compound & symmetry & case & method & remark & result & measured \\
\hline
CuPbO$_{2}$ & P4mm & - & rev-vdW-DF2 & - & enthalpy of formation -0.91 eV/atom & - \\
rhombohedral LaAlO$_{3}$ & R$\bar{3}$c & - & DFT (PBEsol) & - & lowest optical phonon frequency at Γ (imaginary shown as negative) 25.85 cm-1; orientationally averaged electronic relative permittivity ε$_{r}$,∞ 4.756; polarization-averaged long-wavelength refractive index 2.181; Δn (n$_{e}$ − n$_{o}$) -0.019 & electronic permittivity 4.51 (perovskite, single crystal, FTIR reflectivity with factorized TO-LO fit), refractive index 2 (at 1240 nm, spectroscopic ellipsometry) \\
NbO$_{2}$ & R3m & at 8 GPa & PBE+D3(BJ) & - & average volume per atom 11.1 Å3/atom & NbO2 (I41/a) at ambient pressure: volume 11.59 Å³/atom (diffraction) \\
MnBi$_{2}$Te$_{4}$ & - & 2D slab, +6% in-plane biaxial strain & DFT (PBE) & - & E$_{vac}$ − E$_{CBM}$ 4.68 eV & - \\
cubic CsPbBr3 & Pm-3m & -1.5% uniaxial strain along [110] & PET-MAD-S 1.6 (machine-learned potential) & - & average volume per atom 41.7 Å3/atom & unstrained CsPbBr3 (Pm-3m): volume 40.45 Å³/atom (diffraction) \\
WMo3S3Te5 & Pm & - & DFT-LDA & - & hole effective mass (harmonic mean over directions) 2.129 m0 & - \\
TaN & P6$_{3}$mc & - & DFT (PBEsol) & - & average volume per atom 12.8 Å3/atom & TaN (P6/mmm): volume 11.31 Å³/atom (diffraction) \\
Sb$_{2}$Se$_{3}$ & Pnma & -1.5% axial strain in the [010] direction & MACE-MPA-0+D3(BJ) (machine-learned potential) & - & E$_{strain}$ 0.794 meV atom⁻¹; applied uniaxial stress (σ > 0 for tension) -0.624 GPa & - \\
CoSi$_{2}$ & P$\bar{3}$m1 & in the unit cell of CoGe$_{2}$ & WC & - & average DOS within approximately ±0.2 eV of the Fermi level 0.702 states/eV per atom; highest spin moment of any atom 0.000 Bohr magnetons & - \\
SiGe & Amm2 & biaxial ε$_{∥}$ = +1.2%, (100) plane & GFN1-xTB (tight binding) & without LO-TO splitting & maximum zone-center phonon frequency (no LO-TO splitting) 386 cm-1 & Si0.5Ge0.5 (diamond-type random alloy, Fd-3m): highest zone-centre phonon 490 cm⁻¹ (film, 300 K, Raman scattering) \\
K5AgS3 & P-62m & - & DFT (PBEsol) & doubtful & orientationally averaged electronic relative permittivity ε$_{r}$,∞ 4.011; polarization-averaged long-wavelength refractive index 2.003 & - \\
ZnSc$_{2}$TiO$_{6}$ & R3 & - & MACE-MPA-0 (machine-learned potential) & - & lowest optical phonon frequency at Γ (imaginary shown as negative) 83.11 cm-1 & - \\
wurtzite CdS & - & -0.8% axial strain in the [11$\bar{2}$0] direction & DFT (PBEsol) & doubtful & orientationally averaged electronic relative permittivity ε$_{r}$,∞ 6.285; polarization-averaged long-wavelength refractive index 2.507 & unstrained CdS (P63mc): refractive index 2.5 (visible spectrum); unstrained CdS (wurtzite, P63mc): electronic permittivity 5.2 (averaged) \\
Al2NP & P-6m2 & - & DFT (r2SCAN) & doubtful: the gap is so narrow that the bands may be inverted & hole effective mass (harmonic mean over directions) 0.082 m0 & - \\
Ti$_{2}$PtPdSi$_{2}$ & Pmn2$_{1}$ & - & DFT (r2SCAN) & - & enthalpy of formation -0.98 eV/atom & - \\
CdZn$_{3}$S$_{3}$Se & P3m1 & - & optB88-vdW & - & CBM effective mass 0.12 m0 & - \\
Ba$_{2}$SrTi$_{3}$O$_{9}$ & Cmmm & -1.2% axial strain in the [100] direction & rigid-ion Morse (force field) & - & average volume per atom 12.5 Å3/atom & - \\
Si$_{3}$C & P3m1 & - & DFT (r2SCAN) & - & average DOS within approximately ±0.4 eV of the Fermi level 0.187 states/eV per atom & - \\
YIn$_{3}$ & Pm$\bar{3}$m & at 10 GPa & r2SCAN+SOC & doubtful & average electron speed at the Fermi level 6.669 10⁵ m/s & - \\
PbAl$_{2}$TiO$_{6}$ & P$\bar{3}$m1 & - & SevenNet-l3i5 (machine-learned potential) & - & lowest optical phonon frequency at Γ (imaginary shown as negative) 56.43 cm-1 & - \\
CdCl$_{2}$ & R$\bar{3}$m & biaxial ε$_{∥}$ = +3%, (0001) plane & PBE+D3(BJ) & without LO-TO splitting & maximum zone-center phonon frequency (no LO-TO splitting) 216 cm-1 & - \\
ilmenite-type MgGeO3 & R-3 & on the lattice of MgTiO3 & hybrid DFT (HSE06) & - & calculated minimum direct band gap 5.727 eV & unstrained MgGeO3 (Pbca): optical gap 5.68 eV (polycrystal, 295 K, diffuse reflectance) \\
HAsTe3 & R-3 & - & WC & - & average DOS within approximately ±0.2 eV of the Fermi level 0.468 states/eV per atom & - \\
hexagonal Ge$_{2}$Sb$_{2}$Te$_{5}$ & P$\bar{3}$m1 & biaxial ε$_{∥}$ = -1.6%, (0001) plane & DFT-LDA & - & lowest optical phonon frequency at Γ (imaginary shown as negative) 32.60 cm-1 & - \\